Within PBEsol, the lanthanum chromium silicide LaCr2Si2 in I4/mmm (+1.6% uniaxial strain along [110]) is found to have a total magnetic moment per atom of 0.00 μ_B/atom.
Within PBEsol, InGa2BAs4 in R3m is found to have an average volume per atom of 21.7 Å³/atom.
the lead cadmium selenide Pb3CdSe4 in I4/mmm was studied in HSE06, where its formation energy equals -0.59 eV/atom.
Within r2SCAN+D3(BJ), V3ZrS3Se5 in Cm is found to have a total magnetic moment per atom of 0.27 μ_B/atom.
CSe2 (carbon diselenide) in P4_2/mnm (started as P42/mnm) was studied in LDA (remark: doubtful: it includes the strain energy of another functional's geometry), where its formation energy equals 0.91 eV/atom.
Co3AsO8 in R-3m was studied in r2SCAN-L, where its total magnetic moment per atom equals 0.17 μ_B/atom.
intermetallic FeCoPtNi in P2/m was studied in SevenNet-l3i5 (machine-learned potential), where its formation energy equals -0.06 eV/atom.
the potassium calcium hydride K2CaH4 in I4/mmm was studied in r2SCAN (remark: doubtful), where its hole eff. mass (directional harmonic avg.) equals 2.614 mₑ.
SrB2PbS6 in R-3 was studied in PBEsol, where its formation energy equals -0.61 eV/atom.
Within r2SCAN, intermetallic Nb3Ru5Ni4 in Pmmm is found to have a bulk modulus B_0 of 261 GPa.
Within HSE06, intermetallic ZrRhAl5 in P4/mmm (-1.6% biaxial strain in the (100) plane) is found to have an average DOS within approximately ±0.2 eV of the Fermi level of 0.231 states/eV per atom.
the strontium scandium niobium oxide Sr2ScNbO6 in P4/mbm was studied in PBEsol, where its average volume per atom equals 13.0 Å³/atom.
Within LDA, intermetallic SrPtSn in P2_13 is found to have an average volume per atom of 26.9 Å³/atom. As measured, SrPtSn (Pnma) has a volume of 23.97 Å³/atom (diffraction).
the scandium vanadium iron carbide ScVFe2C in P4/mmm was studied in OFR2, where its average DOS within approximately ±0.2 eV of the Fermi level equals 1.206 states/eV per atom.
the barium strontium iodide Ba2SrI6 in P-62m (+1.6% uniaxial strain along [11-20]) was studied in PBEsol, where its average volume per atom equals 38.7 Å³/atom.
Within HSE06+BSE, orthorhombic AgCNS in Pnnm (+1% biaxial strain in the (001) plane) is found to have a RI at 589 nm (incl. excitons) of 2.144.
Cu2MgSiSSe3 in Cm was studied in HSE06, where its strong-absorption onset (α = 10 μm⁻¹) equals 3.218 eV, its optical reflectance for 589 nm light equals 21.45 %, its 589 nm refractive index equals 2.725, its Im(ñ) at 589 nm equals 0.001, its 193 nm refractive index equals 2.629 and its Im(ñ) at 193 nm equals 1.351.
Within LDA, intermetallic UCo2 in Fd-3m is found to have a total magnetic moment per atom of 0.16 μ_B/atom.
Within vdW-DF2, the lead tin magnesium telluride Pb3SnMgTe5 in R3m (-3% uniaxial strain along [11-20], other dimensions held) is found to have a hole eff. mass (directional harmonic avg.) of 0.127 mₑ.
Within LDA, intermetallic La2Zn5Sn3 in P-4m2 is found to have an average DOS within approximately ±0.2 eV of the Fermi level of 0.293 states/eV per atom.
nevskite (BiSe) in P-3m1 (+0.75% uniaxial strain along [1-100]) was studied in SevenNet-l3i5+D3(BJ) (machine-learned potential), where its average volume per atom equals 29.2 Å³/atom. In experiments on unstrained BiSe (Fm-3m), the volume is 26.87 Å³/atom (diffraction).
Within PET-OMat-S (machine-learned potential), the rubidium silver fluoride Rb2AgF5 in P4/mmm (-1.5% uniaxial strain along [100]) is found to have an average volume per atom of 20.9 Å³/atom.
the vanadium zirconium platinum sulfide VZrPt2S8 in P3m1 (at 1 GPa) was studied in r2SCAN+D3(BJ), where its calculated energy band gap equals 0.00 eV.
V4TaIr5 in P4/mmm (on the lattice of V4CrIr5) was studied in PBEsol, where its average DOS within approximately ±0.2 eV of the Fermi level equals 0.984 states/eV per atom.
Within HSE06, Y2Co3RhB4C2 in C222 is found to have a calculated energy band gap of 0.00 eV.
Within r2SCAN+SOC, BAl2Sb2As in P3m1 is found to have a calculated energy band gap of 0.00 eV.
Within optB88-vdW, intermetallic Nb3Ru4In in R-3m is found to have an average DOS within approximately ±0.2 eV of the Fermi level of 0.999 states/eV per atom.
Within PET-MAD-S 1.6 (machine-learned potential), intermetallic Au2Cu in Cmmm is found to have an average volume per atom of 15.8 Å³/atom.
the manganese iron gallium oxide Mn6FeGaO2 in Fm-3m was studied in MS-B86bl, where its formation energy equals -0.34 eV/atom.
intermetallic Pt3Pd2Cu in P-3m1 was studied in PBEsol, where its average volume per atom equals 14.3 Å³/atom.
intermetallic Pt8Sn in I4/mmm (-0.8% biaxial strain in the (110) plane) was studied in PET-OMat-S (machine-learned potential), where its average volume per atom equals 16.0 Å³/atom.
Within r2SCAN, TiWCo4Ag2 in P-4m2 is found to have an average DOS within approximately ±0.2 eV of the Fermi level of 0.425 states/eV per atom.